Calculated properties

crystal & space group & system & lab value & method & remark & result \\
\hline
Pb$_5$SSe$_3$Te & R3m, no. 160 & - & - & PET-OMat-S (machine-learned potential) & - & elastic constant C44 34.63 GPa; Poisson's ratio (Hill average) 0.281; longitudinal speed of sound in a polycrystal 3.047 km/s; transverse speed of sound in a polycrystal 1.682 km/s; elastic Debye temperature 178.7 K \\
Ta2GaC & R-3m & - & - & GAM & - & volume 14.2 Å³ per atom \\
HgZn$_3$S$_3$Te & P3m1, no. 156 & - & - & WC & - & computed band gap 0.00 eV \\
NaYS$_2$ & R$\bar{3}$m, no. 166 & - & - & PBEsol & - & lowest optical phonon at the zone centre (negative if imaginary) 128.2 cm⁻¹; mean lattice thermal conductivity at 300 K 4.790 W/(m K); lattice thermal conductivity across the c axis at 300 K 6.027 W/(m K); lattice thermal conductivity along the c axis at 300 K 2.316 W/(m K); mean lattice thermal conductivity at 300 K with a single isotope of each element 4.807 W/(m K) \\
cubic spinel Ge$_2$SiN$_4$ & - & +1% biaxial strain in the (111) plane & - & PET-OMat-S (machine-learned potential) & - & energy relative to the unstrained cell 3.529 meV/atom; mean in-plane stress, positive in tension 5.785 GPa \\
Pb$_4$CdTe$_5$ & I4/m, no. 87 & - & - & PET-MAD-S 1.6 (machine-learned potential) & - & volume 33.7 Å³ per atom \\
ZnHfN2 & R-3m & - & - & r2SCAN & - & hole mass (harmonic mean over directions) 0.500 m_e \\
ordered Cd$_{0.25}$Zn$_{0.75}$Se & R3m, no. 160 & +2.4% biaxial strain in the (11-20) plane, other dimensions held & - & r2SCAN & without LO-TO splitting & highest zone-center phonon 221 cm⁻¹ \\
SrAuAl$_3$ & I4mm, no. 107 & - & - & HSE06 & doubtful: it includes the strain energy of another functional's geometry & formation energy -0.51 eV per atom \\
Ba$_2$RuH$_6$ & Fm$\bar{3}$m, no. 225 & - & - & HSE06 & - & computed smallest direct gap 3.460 eV \\
KRbH$_2$F$_4$ & I422, no. 97 & - & - & r2SCAN+D3(BJ)-ATM & - & volume 14.2 Å³ per atom \\
CsCuCdTe$_2$ & Cmme, no. 67 & - & - & PBE0 & - & computed smallest direct gap 3.552 eV \\
Zr$_2$Ti$_2$PbSn & I4mm, no. 107 & - & - & r2SCAN & - & density of states within about 0.2 eV of the Fermi level 1.066 states/eV per atom \\
fluorite-type CoSi2 & Fm-3m & +1% biaxial strain in the (111) plane & - & LDA & - & computed band gap 0.00 eV \\
SrCuTeF & P4/nmm, no. 129 & +2.4% uniaxial strain along [100] & - & PBEsol & - & volume 20.1 Å³ per atom \\
TiSi$_4$C$_5$ & P3m1, no. 156 & - & - & HSE06 & - & computed band gap 1.68 eV \\
AuNO$_2$F$_6$ & P2/m, no. 10 & - & - & r2SCAN+D3(BJ) & doubtful & lattice constant a 4.796 Å; lattice constant c 4.881 Å; mean distance to the nearest neighbour 1.670 Å \\
TaV3Si2C2 & P3m1 & - & - & r2SCAN & - & volume 11.9 Å³ per atom \\
CaAl2Si2-type BaCd$_2$As$_2$ & - & at 0.5 GPa & - & mBEEF & - & volume 27.6 Å³ per atom \\
CuAlSO & P2/m, no. 10 & - & - & r2SCAN & doubtful & mean electronic relative permittivity 6.262; long-wavelength refractive index (mean over directions) 2.502 \\
Mg$_3$Zr$_2$ & R$\bar{3}$m, no. 166 & - & - & HSE06 & - & density of states within about 0.2 eV of the Fermi level 0.378 states/eV per atom \\
CuAuAg$_4$ & C2/m, no. 12 & - & - & LDA & without LO-TO splitting & highest zone-center phonon 218 cm⁻¹ \\
RbIrS$_2$ & R$\bar{3}$m, no. 166 & - & - & PBEsol & without LO-TO splitting & highest zone-center phonon 342 cm⁻¹ \\
ordered In$_{0.625}$Al$_{0.375}$P & Cm, no. 8 & on the lattice of In5Al3As8 & - & HSE06 & - & lowest optical phonon at the zone centre (negative if imaginary) 54.41 cm⁻¹ \\
ordered Cd$_{0.25}$Zn$_{0.75}$O & P$\bar{4}$m2, no. 115 & - & Cd0.25Zn0.75O (alloy, P63mc): band gap = 2.46 eV (film, near-band-edge luminescence) & N12-SX & - & computed smallest direct gap 1.903 eV \\
rutile WO$_2$ & P4$_2$/mnm, no. 136 & -1% biaxial strain in the (100) plane & unstrained WO2 (P21/c): density = 11 g/cm³ & r2SCAN & - & lattice constant c 2.646 Å; density 10.98 g/cm³; mean distance to the nearest neighbour 1.962 Å; shortest distance from W to its first shell of neighbours 1.962 Å; longest distance from W to its first shell of neighbours 2.039 Å; strain normal to the (100) plane 1.086 % \\
In4AlSb5 & I-4m2 & - & - & PBEsol & - & volume 33.5 Å³ per atom \\
GeSe2 & I-42d & -1.5% biaxial strain in the (110) plane & unstrained GeSe2 (P21/c): band gap = 2.5 eV (crystalline) & MN15 & - & computed smallest direct gap 4.153 eV \\
PtAuSn$_4$ & P4/mmm, no. 123 & - & - & r2SCAN+SOC & - & formation energy -0.22 eV per atom \\
beta-MoSi$_2$ & - & - & MoSi2 (I4/mmm): highest zone-centre phonon = 440 cm⁻¹ (Raman scattering) & r2SCAN & without LO-TO splitting & highest zone-center phonon 418 cm⁻¹ \\
Cs$_2$KRbAgAuP$_2$ & P1, no. 1 & - & - & AM05 & - & hole mass (harmonic mean over directions) 1.482 m_e; energy of mixing from Cs2KRbAu2P2 and Cs2KRbAg2P2 in the Pm structure -1.175 meV/atom \\
TaIr$_2$Ni & P4/mmm, no. 123 & - & - & RPA@r2SCAN & - & formation energy -0.56 eV per atom \\